DFT results

formula  space group  system  experiment  theory  remark  result
AuCoTi4  No. 123  -  -  MACE-MPA-0 (machine-learned potential)  -  polycrystalline shear modulus in the Voigt-Reuss-Hill approximation 53.98 GPa; VRH Young's modulus 144.7 GPa; C11 233.4 GPa; C12 99.15 GPa; C13 127.4 GPa; C33 185.2 GPa
CaSr5O6  No. 12  -1% biaxial strain in the (010) plane  -  HSE06 hybrid DFT  -  volume 16.4 Å³/atom
Cu4Ni3  No. 160  -  -  EAM (force field)  -  bulk modulus 140 GPa
GeHgS2  No. 156  -  -  r2SCAN meta-GGA  -  density 5.895 g/cm3; mean nearest-neighbour distance 2.659 Å; unit cell dimension a 3.412 Å; unit-cell parameter c 9.424 Å; average distance from the Ge site to its 6 nearest neighbors 2.409 Å
Ag3Rh3Ru2  No. 25  -  -  DFT (PBEsol)  -  E_f 0.42 eV/atom
Ta2TiGe2  No. 127  -  -  DFT (PBEsol)  -  E_f -0.49 eV/atom
MnP-type PdSi  -  at 3 GPa  -  HSE12  -  DOS near EF (about ±0.2 eV) 0.174 states/eV per atom
CBrAs  R3m  -1% biaxial strain in the (0001) plane  -  HSE06+D3  -  calculated smallest valence-to-conduction band gap at the same k-point 4.094 eV; reciprocal of the direction-averaged inverse hole effective mass 1.285 m_0
tetrataenite (FeNi)  -  +2.25% shear strain between [100] and [001]  unstrained Fe0.5Ni0.5 (alloy, Fm-3m): saturation moment per atom = 1.65 μB (magnetisation)  DFT-LDA  -  net magnetic moment μ 1.53 μ_B/atom
CGa4Cl6O  No. 160  at 1 GPa  -  DD-RSH-CAM  -  calculated VBM–CBM gap 4.64 eV
K2Sb2TeSe3  No. 1  -  -  HSE06 hybrid DFT  -  calculated smallest valence-to-conduction band gap at the same k-point 1.848 eV
L12 TiAl3  Pm-3m  -3% uniaxial strain along [110]  -  PBEsol+DMFT  -  maximum PM-phase persistent d-shell moment 0.163 μB; max. instantaneous d moment 1.655 μB; QP mass enhancement 1.129
Ga3InN2As2  No. 160  at 4 GPa  -  HSE06 hybrid DFT  -  calculated VBM–CBM gap 0.00 eV
GaAl2N3  Imm2  -  -  r2SCAN meta-GGA  doubtful  effective mass of electrons 0.27 m_0
BiLiBa  No. 194  -  -  WC  -  effective mass of electrons 0.28 m_0
Hg2Os2LaC  No. 123  -  -  PET-OMAD-S (machine-learned potential)  -  lowest ω_opt(Γ) (< 0 if imaginary) -65.40 cm⁻¹
La2MgPbO5  No. 71  -  -  MACE-MPA-0 (machine-learned potential)  -  E_f -2.75 eV/atom
MnSr2N2O8  No. 12  -  -  DFT (PBEsol)  doubtful: two programs disagree under PBEsol  calculated VBM–CBM gap 0.37 eV
rock-salt ZnO  No. 225  -1.5% uniaxial strain along [111], other dimensions held  unstrained ZnO (wurtzite, P63mc): band gap = 3.2 eV  mBJ  -  calculated smallest valence-to-conduction band gap at the same k-point 4.437 eV
TiTa2Si3C6  No. 156  -  -  PBEsol+DMFT  -  maximum PM-phase persistent d-shell moment 0.074 μB; max. instantaneous d moment 1.464 μB; QP mass enhancement 1.022
BiSn2Au4Sb  No. 119  -  -  DFT (PBEsol)  -  E_f -0.10 eV/atom
W2Mo2SeTe7  Cm  -  -  rev-vdW-DF2  -  calculated VBM–CBM gap 0.71 eV
C22H10Cl4N2  P-1  at 3 GPa  -  rVV10  doubtful  reciprocal of the direction-averaged inverse hole effective mass 1.542 m_0
Al2PSb  No. 122  -0.8% uniaxial strain along [100]  -  DFT (PBEsol)  -  volume 24.4 Å³/atom
MnCoPtNi  Pmmm  -  -  DFT (PBEsol)  doubtful  DOS near EF (about ±0.2 eV) 1.333 states/eV per atom; avg. Fermi velocity vF 2.409 10⁵ m/s; spin polarisation near the Fermi level 15.42 %
LiO2Br  P42/ncm  +2.4% biaxial strain in the (001) plane, other dimensions held  -  DFT-LDA  doubtful: it relaxed to a cell whose proportions differ from the given one's by over 8%  energy difference ΔE with respect to the unstrained lattice 4.647 meV per atom; average in-plane stress (tensile positive) 2.366 GPa
In5Pt2Hf4  No. 10  -2.25% biaxial strain in the (001) plane  -  DFT (PBEsol)  -  calculated VBM–CBM gap 0.00 eV
CO2  No. 205  +1.5% uniaxial strain along [110]  -  r2SCAN+rVV10  -  effective mass of electrons 0.71 m_0
Ta2NbSiC4  No. 156  -  -  r2SCAN meta-GGA  -  density 8.391 g/cm3; mean nearest-neighbour distance 2.004 Å; unit cell dimension a 3.297 Å; unit-cell parameter c 11.16 Å; average distance from the Nb site to its 4 nearest neighbors 2.099 Å
Sr3ZnO4  Amm2  -  -  r2SCAN meta-GGA  doubtful: two programs disagree under PBEsol  volume 19.4 Å³/atom
PbInScCl6  No. 149  -  -  SCAN  -  calculated VBM–CBM gap 3.57 eV
HgCdBeSe3  No. 156  +1% biaxial strain in the (0001) plane  -  r2SCAN meta-GGA  -  effective mass of electrons 0.09 m_0